## ZnSb2O6 (P42/mnm), on the r2SCAN structure
an optimally tuned hybrid with spin-orbit coupling results
theoretical minimum vertical gap between the valence and conduction bands: 3.48 eV
measured: band gap 3.38 eV (tri-rutile, single crystal, optical absorption)

## K2Hg(CN)4 (Fd-3m)
HSEsol results
compression modulus: 16 GPa

## KPb2Cl5 (P2_1/c)
vdW-DF-cx results
remark: it relaxed far from the starting structure
ΔEf: -1.5 eV per atom

## FeB-type MnB
PBE+D3 results
lattice parameter a: 5.387 Å
unit-cell parameter b: 2.960 Å
lattice constant c: 4.078 Å
measured: a = 5.539, b = 2.962, c = 4.127 Å (single crystal, 295 K, single-crystal X-ray diffraction, on the paper's own axes)

## Ba2BiInS5 (Cmc2_1)
AM05 results
lattice parameter a: 4.152 Å
unit-cell parameter b: 18.356 Å
lattice constant c: 12.750 Å
measured: a = 4.253, b = 18.252, c = 12.685 Å (293 K, diffraction, on the paper's own axes)

## CsSmGeSe4 (P2_12_12_1)
revTPSS results
lattice parameter a: 6.769 Å
unit-cell parameter b: 7.118 Å
lattice constant c: 18.642 Å
measured: a = 6.707, b = 7.067, c = 18.334 Å (298 K, diffraction, on the paper's own axes)

## rocksalt SrS (Fm-3m)
r²SCAN results
ΔEf: -2.5 eV per atom
measured: formation enthalpy -472.4 kJ/mol, or -2.448 eV/atom (298 K)

## zircon-type GdVO4
HSEsol results
theoretical minimum vertical gap between the valence and conduction bands: 4.62 eV